DFT results

PBEsol run on BaTi2N3 (space group Immm) finished: volume = 13 Å³/atom
r2SCAN run on AlB2N2P (space group I-4m2) finished: v_t (polycrystal) = 7.429 km/s, Debye temperature derived from elastic moduli = 1157 K
PBEsol run on MoNi3Zn2 (space group P4/mmm, no. 123) finished: volume = 12 Å³/atom
PBEsol run on AgCuHgSnS4 (space group I-4, no. 82) finished: Voigt–Reuss–Hill shear modulus = 19.65 GPa, Young's modulus (Voigt–Reuss–Hill average) = 53.79 GPa, stiffness matrix element C11 = 84.68 GPa, stiffness matrix element C12 = 61.88 GPa, stiffness matrix element C13 = 60.04 GPa, stiffness matrix element C33 = 80.89 GPa
PBEsol run on Ga4PAs3 (space group Amm2, no. 38) finished: volume = 22 Å³/atom
optB86b-vdW run on PtNiSi (space group P4/nmm) finished: average DOS within approximately ±0.2 eV of the Fermi level = 0.119 states/eV per atom
PET-OMAD-S (machine-learned potential) run on Ga2AlP2Sb (space group I-4m2, no. 119) finished: Voigt–Reuss–Hill shear modulus = 35.64 GPa, Young's modulus (Voigt–Reuss–Hill average) = 90.95 GPa, stiffness matrix element C11 = 121.3 GPa, stiffness matrix element C12 = 30.91 GPa, stiffness matrix element C13 = 51.38 GPa, stiffness matrix element C33 = 99.30 GPa
PBEsol run on Mg2Si (space group Fm-3m), -1.2% uniaxial strain along [001] finished: lowest q = 0 optical phonon frequency ν_opt (minus sign if imaginary) = 259.3 cm-1
PBEsol run on CaPd2PAs (space group I4mm) finished: ρ_0λ within the basal plane = 16.20 10⁻¹⁶ Ω m², ρλ along the c-axis = 9.920 10⁻¹⁶ Ω m², Poisson's ratio (Voigt–Reuss–Hill average) = 0.340, longitudinal wave speed c_L in a polycrystal = 4.914 km/s, v_t (polycrystal) = 2.417 km/s, Debye temperature derived from elastic moduli = 312.1 K
PBEsol run on Hf2GaC (space group P63/mmc, no. 194) finished: stiffness matrix element C33 = 266.6 GPa, stiffness matrix element C44 = 103.3 GPa, Poisson's ratio (Voigt–Reuss–Hill average) = 0.210, longitudinal wave speed c_L in a polycrystal = 5.064 km/s, v_t (polycrystal) = 3.067 km/s, Debye temperature derived from elastic moduli = 401.3 K
DD-r²SCANH run on MgGa4O7 (space group C2/c, no. 15), at 1.5 GPa finished: computed minimum direct band gap = 6.263 eV
r2SCAN run on rhombohedral BTO finished: unit-cell edge length a = 5.680 angstrom, length of lattice vector c = 6.993 angstrom, density ρ = 5.947 g/cm^3, mean nearest-neighbor separation = 2.052 angstrom, shortest Ti–neighbor distance in the first coordination shell = 1.871 angstrom, distance from Ti to its farthest first-shell neighbor = 2.164 angstrom [experiment: a = 5.654, c = 6.954 Å (diffraction); BaTiO3 (HT phase): density 6.1 g/cm³]
PBEsol run on SrCa5O6 (space group C2/m, no. 12), (001) plane strained biaxially by -1.5% finished: energy relative to the unstrained structure = 4.712 meV/atom, average of the two in-plane principal stresses (tension taken as positive) = -3.645 GPa
PBEsol run on Nb5Pt (space group Cmmm, no. 65) finished: Debye temperature derived from elastic moduli = 345.6 K
PBEsol run on L21 CrCo2Al finished: volume = 11 Å³/atom
r2SCAN run on GaAlAsSb (space group Pmm2), -0.5% biaxial strain in the (001) plane finished: volume = 26 Å³/atom
PBEsol run on Ni3Ga2Ge (space group P-3m1, no. 164) finished: ρλ along the c-axis = 10.87 10⁻¹⁶ Ω m², Poisson's ratio (Voigt–Reuss–Hill average) = 0.391, longitudinal wave speed c_L in a polycrystal = 4.983 km/s, v_t (polycrystal) = 2.108 km/s, Debye temperature derived from elastic moduli = 309.7 K
r²SCAN+D3(BJ) run on Hf3ZrS2Se4Te2 (space group Cm) finished: density ρ = 6.585 g/cm^3, mean nearest-neighbor separation = 2.638 angstrom, unit-cell edge length a = 12.86 angstrom, lattice parameter b = 7.571 angstrom, length of lattice vector c = 9.101 angstrom, lattice angle β of the conventional cell = 134.1 degrees
LAK run on yttrium monoxide (space group P63/mmc, no. 194) finished: average DOS within approximately ±0.2 eV of the Fermi level = 0.332 states/eV per atom
PBEsol run on BaSrZnWO6 (space group F-43m, no. 216) finished: lowest q = 0 optical phonon frequency ν_opt (minus sign if imaginary) = -93.81 cm-1
PBEsol run on BaYPt2 (space group P4/mmm, no. 123) finished: average DOS within approximately ±0.2 eV of the Fermi level = 0.456 states/eV per atom, mean Fermi velocity ⟨v_F⟩ = 5.851 10⁵ m/s, Voigt–Reuss–Hill shear modulus = 28.15 GPa, Young's modulus (Voigt–Reuss–Hill average) = 75.23 GPa, stiffness matrix element C11 = 116.2 GPa, stiffness matrix element C12 = 56.94 GPa
optB88-vdW run on Ta2WMoSe8 (space group P3m1, no. 156) finished: average DOS within approximately ±0.4 eV of the Fermi level = 0.371 states/eV per atom
r2SCAN run on SrMg2H6 (space group P4/mmm, no. 123) finished: lowest q = 0 optical phonon frequency ν_opt (minus sign if imaginary) = 165.7 cm-1, one-third of the trace of the high-frequency dielectric tensor = 3.409, long-wavelength index of refraction (isotropic average) = 1.846
SCAN+rVV10 run on NbCoPd (space group Imm2) finished: volume = 14 Å³/atom